Simulation summary

We ran DFT-HSE06 on Tl2LuInTe4 (space group I-42m) and found that its calculated min. direct gap is 1.48 eV, its crystal density is 7.27 g/cm3 and its energy above the convex hull of competing phases is 91 meV atom⁻¹. We ran DFT-HSE06 on sodium periodate (space group P2_1/c, No. 14) and found that its calculated min. direct gap is 3.06 eV and its crystal density is 4.63 g/cm3. In experiments on NaIO4 (H0_4, tetragonal, I41/a), the density is 4.174 g/cm³. When Cs2SnGeI6 (space group Fm-3m) is calculated with DFT-HSE06, the calculated min. direct gap is 0.75 eV. Experimentally, Cs2SnGeI6 (alloy, R3m) has a band gap of 1.5 eV (film, optical absorption). We ran DFT-HSE06 on LuAgF4 (space group P-1) and found that its calculated min. direct gap is 4.43 eV, its crystal density is 7.75 g/cm3 and its energy above the convex hull of competing phases is 17 meV atom⁻¹. We ran DFT-r2SCAN on CaO6 (space group I4_1/amd, No. 141) and found that its calculated min. direct gap is 1.74 eV. We ran DFT-HSE06 on MgPtF6 (space group R-3, No. 148) and found that its calculated min. direct gap is 4.73 eV. We ran HSEsol on Cu2Mg2Se2S (space group R3m, No. 160) and found that its calculated min. direct gap is 1.94 eV, its crystal density is 4.97 g/cm3 and its energy above the convex hull of competing phases is 21 meV atom⁻¹. When Rb3Sb3As4 (space group R3, No. 146) is calculated with DFT-r2SCAN, the calculated min. direct gap is 1.98 eV. We ran r²SCAN+U on Na2MnBr4 (space group Cmmm, No. 65) and found that its calculated min. direct gap is 3.99 eV. When palladium bromide (space group I4_1/a, No. 88) (spin-unpolarized) is calculated with r²SCAN+rVV10, the calculated min. direct gap is 0.97 eV. We ran DFT-HSE06 on Sr2LuNbO6 (space group I4mm, No. 107) and found that its calculated min. direct gap is 4.50 eV. We ran DFT-HSE06 on Hg3Te2Cl2 (space group I2_13, No. 199) and found that its calculated min. direct gap is 2.87 eV. In the lab, it shows a smallest direct gap of 2.82 eV (295 K, absorption edge). When RbPbYF6 (space group P-6) is calculated with DFT-HSE06, the calculated min. direct gap is 6.29 eV. When NaCuS (space group P4/nmm, No. 129) is calculated with DFT-HSE06, the calculated min. direct gap is 1.60 eV, the crystal density is 3.89 g/cm3 and the energy above the convex hull of competing phases is 37 meV atom⁻¹. We ran DFT-PBE on NaYTe2 (space group Fd-3m, No. 227) and found that its calculated min. direct gap is 1.18 eV. We ran DFT-HSE06 on Hg3CdO4 (space group C2/m, No. 12) and found that its calculated min. direct gap is 2.43 eV. When SrBi2Se2S2 (space group R-3m) is calculated with HSE06+D3, the calculated min. direct gap is 1.22 eV, the crystal density is 6.49 g/cm3 and the energy above the convex hull of competing phases is 27 meV atom⁻¹. When mercuric iodide (space group Pnma, No. 62) is calculated with r²SCAN+D4, the calculated min. direct gap is 2.15 eV. As measured, HgI2 (tetragonal, P42/nmc) has a band gap of 2.13 eV (300 K, direct). When LiBO2 (space group R3) is calculated with r²SCANh, the calculated min. direct gap is 6.83 eV, the crystal density is 1.87 g/cm3 and the energy above the convex hull of competing phases is 83 meV atom⁻¹. Measurements on LiBO2 (P21/c) find an optical gap of 7.56 eV (vacuum-UV transmission cutoff). Measurements on LiBO2 (phase not stated) find a density of 2.18 g/cm³ (298 K, monoclinic). When RbNaBeF4 (space group P3m1, No. 156) is calculated with DFT-HSE06, the calculated min. direct gap is 8.71 eV. When Cs2ScTa3O10 (space group Cm) is calculated with DFT-r2SCAN, the calculated min. direct gap is 3.32 eV. We ran r²SCAN+U on RbKV2F6 (space group P6_3/mmc, No. 194) and found that its calculated min. direct gap is 2.92 eV. When NaZnPO4 (space group Cmcm) is calculated with DFT-PBEsol, the calculated min. direct gap is 3.46 eV. We ran DFT-HSE06 on BaFe2O2Se2 (space group C2/m) and found that its calculated min. direct gap is 2.65 eV. We ran DFT-HSE06 on In2CrTe4 (space group I4/m, No. 87) and found that its calculated min. direct gap is 1.83 eV. When SrMg2N2 (space group P-3m1, No. 164) is calculated with DFT-r2SCAN, the calculated min. direct gap is 2.42 eV. When HfZrO2S2 (space group R3m, No. 160) is calculated with DFT-HSE06, the calculated min. direct gap is 2.58 eV. When RbBaI3 (space group Pnma, No. 62) is calculated with DFT-HSE06, the calculated min. direct gap is 4.97 eV. When BaHg(CO3)2 (space group R-3, No. 148) is calculated with DFT-HSE06, the calculated min. direct gap is 4.39 eV. When SiO2 (space group I-43m) is calculated with DFT-PBE, the calculated min. direct gap is 5.81 eV. When SiO2 (P42/mnm) is measured, the optical gap is 8.75 eV (single crystal, 290 K, optical absorption threshold). We ran DFT-HSE06 on Hg2O (space group Pccn) and found that its calculated min. direct gap is 1.78 eV. We ran DFT-r2SCAN on Pr2MgPtO6 (space group P2_1/c, No. 14) (remark: 4f levels left out) and found that its calculated min. direct gap is 2.60 eV.